Computed values

1. Co5Al (P-62m): r2SCAN meta-GGA magnetisation 1.48 T, spin polarisation at Fermi level -47 %
2. BaRh2Zn (R3m, #160): r2SCAN meta-GGA magnetisation 0.045 T, spin polarisation at Fermi level -74 %
3. SrIrF6 (C2/m, #12): r2SCAN meta-GGA magnetisation 0.11 T
4. CsPd2F6 (Fd-3m): r2SCAN meta-GGA magnetisation 0.22 T, spin polarisation at Fermi level 100 %
5. GaCr3Se6 (P3m1, #156): r2SCAN meta-GGA magnetisation 0.48 T, spin polarisation at Fermi level 90 %
6. Y4Mg3Au (P4/mmm, #123): r2SCAN meta-GGA magnetisation 0.037 T, spin polarisation at Fermi level 2 %
7. iron monogermanide (Pnma, #62): r2SCAN meta-GGA magnetisation 0.85 T, spin polarisation at Fermi level -14 %; vs experiment: FeGe (cubic B20, P213): saturation moment per atom 0.5 μB
8. La5Mg4Ag (P4/mmm, #123): r2SCAN meta-GGA magnetisation 0.010 T, spin polarisation at Fermi level 12 %
9. Na2MnNpTe4 (P2/m, #10): r2SCAN+rVV10 magnetisation 0.39 T, spin polarisation at Fermi level 100 %
10. CaNiTi2O6 (C2/c, #15): r2SCAN+U magnetisation 0.19 T
11. SrCoPuO6 (P-31c, #163): r2SCAN+U magnetisation 0.093 T
12. SrMn2Al9 (P6/mmm, #191): r2SCAN meta-GGA magnetisation 0.19 T, spin polarisation at Fermi level -40 %